Mg₂O₃Zn in P6̄m2 by r2SCAN -> hole mass (harmonic mean over directions) 1.868 m_e
C15 HfZn₂, +4.5% shear, axes [001] and [110] by PBEsol -> density of states within about 0.2 eV of the Fermi level 1.103 states/eV per atom, energy relative to the unstrained cell 6.419 meV/atom, shear stress 2.975 GPa
HfPtS₂Te₂, 2D sheet, uniaxial strain of +3% in the sheet plane, transverse to the shortest primitive vector by PBEsol (remark: doubtful) -> shortest distance from Te to its first shell of neighbours 2.632 Å
MgPdZn₂ in Fm3̄m by PET-OMat-S (machine-learned potential) -> volume 15 Å³ per atom
Al₂As₃Ga₄P₃ in P1 by PBEsol -> volume 21 Å³ per atom
hexagonal La2O3 in P-3m1 by PBEsol -> calculated band gap 3.8 eV [experiment: band gap = 6.0 eV (approximate)]
NbSe₅V in Cm by PBEsol -> density of states within about 0.2 eV of the Fermi level 0.421 states/eV per atom, spin polarisation near the Fermi level 46.13 %, largest spin moment on one atom 0.821 μB
Se₂Si in P6₃/mmc by PBE (remark: doubtful) -> density of states within about 0.4 eV of the Fermi level 0.807 states/eV per atom
BiTi₃ in P6₃/mmc, ε_biax = +1% in the (0001) plane by PBE -> lattice constant a 6.061 Å, lattice constant c 4.792 Å, density 7.681 g/cm³, mean distance to the nearest neighbour 2.903 Å, shortest distance from Ti to its first shell of neighbours 2.862 Å, longest distance from Ti to its first shell of neighbours 3.199 Å
rock salt AgCl in Fm3̄m, ε_biax = +1.5% in the (110) plane by GFN1-xTB (tight binding) -> volume 22 Å³ per atom [experiment: unstrained AgCl (Fm-3m): volume = 21.33 Å³/atom (diffraction)]
AuIn₄ in C2/m, +1.6% uniaxial strain parallel to [010] by PBEsol -> lattice constant a 6.124 Å, lattice constant b 3.625 Å, lattice constant c 11.04 Å, density 9.010 g/cm³, mean distance to the nearest neighbour 2.930 Å, shortest distance from Au to its first shell of neighbours 2.804 Å
AsTa in I4₁md, ε_biax = -2.25% in the (001) plane by r2SCAN -> mean in-plane stress, positive in tension -8.304 GPa
Cu6TeSe5 in P3m1 by PET-MAD-S 1.6 (machine-learned potential) -> formation energy -0.2 eV per atom
Ga₄PbTe₇ in P3̄m1 by PBE+D3(BJ) -> density 7.095 g/cm³, mean distance to the nearest neighbour 2.858 Å, lattice constant a 4.131 Å, lattice constant c 21.85 Å, mean distance from the Pb site to its 6 nearest neighbours 3.188 Å
GaIn₃Te₄, 2D sheet, in-plane εxx = εyy = +4.5% by TPSS -> calculated smallest direct gap 0.842 eV
HgPbTe₂ in P4/mmm by MACE-MPA-0 (machine-learned potential) -> bulk modulus 35 GPa
O₁₀Ta₃V in Amm2, +4.5% shear, axes [001] and [100] by r2SCAN (remark: doubtful) -> mean electron effective mass 1.81 electron masses
Cs₂I₆Pd in Fm3̄m by PET-OMat-S (machine-learned potential) -> volume 44 Å³ per atom
GeMgN₂ in P3m1, +1% biaxial strain in (0001), no Poisson relaxation by HSE06 -> calculated band gap 1.3 eV [experiment: GeMgN2 (Pna21): band gap = 4.28 eV (film, optical transmittance)]
Ba₂FeO₆Ta in P4/mmm by PBEsol -> net magnetic moment 0.4 μB per atom
Mo₂S₃Se in P3̄m1, ε_biax = +3% in the (0001) plane by PBE+D3(BJ) -> volume 19 Å³ per atom
InGaAl2O6 in Cm, +1.5% biaxial strain in the (100) plane by PBE -> volume 11 Å³ per atom
HfO₆Sr₂Zr in I4/m by PBE0 -> calculated band gap 6.2 eV
MgS₃Ti in P1 by HSE06 -> calculated band gap 0.9 eV
ClScTe, 2D sheet by PW91 -> electron affinity 5.0 eV
I₃LiPb in Pm3̄m by LDA -> formation energy -0.9 eV per atom
MgO₃Ti in C2/m, ε_biax = +1.5% in the (001) plane by MACE-MPA-0+D3(BJ) (machine-learned potential) -> lowest optical phonon at the zone centre (negative if imaginary) 101.0 cm⁻¹
AlGa₃InSb₅ in R3m, ε_biax = +2% in the (0001) plane by revTPSS -> energy relative to the unstrained cell 7.296 meV/atom, mean in-plane stress, positive in tension 1.919 GPa
Hf2TeSeS2, sheet, +1.5% biaxial strain in its plane by LDA -> mean electron effective mass 0.42 electron masses
ZnSiO3 in Cm, -1% uniaxial strain along [001] by r2SCAN -> calculated band gap 1.6 eV
dyscrasite (Ag₃Sb) in Pmm2, -1.6% uniaxial strain parallel to [100] by PBEsol -> density of states within about 0.2 eV of the Fermi level 0.277 states/eV per atom, mean Fermi velocity 9.312 10⁵ m/s, energy relative to the unstrained cell 1.253 meV/atom, uniaxial stress, positive in tension -1.344 GPa
CaPd₅ in P6/mmm, ε_biax = -0.8% in the (0001) plane by PBEsol -> density of states within about 0.2 eV of the Fermi level 0.843 states/eV per atom, energy relative to the unstrained cell 1.620 meV/atom, mean in-plane stress, positive in tension -1.902 GPa